{"formula": "BiLuSrBaO6", "sg": "#7", "xc": "DFT (r2SCAN)", "computed bandgap energy [eV]": 2.34}
{"formula": "Li2Sr2Mg15", "sg": "R-3m", "xc": "DFT (r2SCAN)", "computed bandgap energy [eV]": 0.00}
{"formula": "SnS2C2N2", "sg": "#2", "lab value": "optical gap 3.37 eV (powder, diffuse reflectance)", "xc": "hybrid DFT (HSE06)", "computed bandgap energy [eV]": 3.16}
{"formula": "CsLi2P", "sg": "Pmmn", "xc": "hybrid DFT (HSE06)", "computed bandgap energy [eV]": 1.65}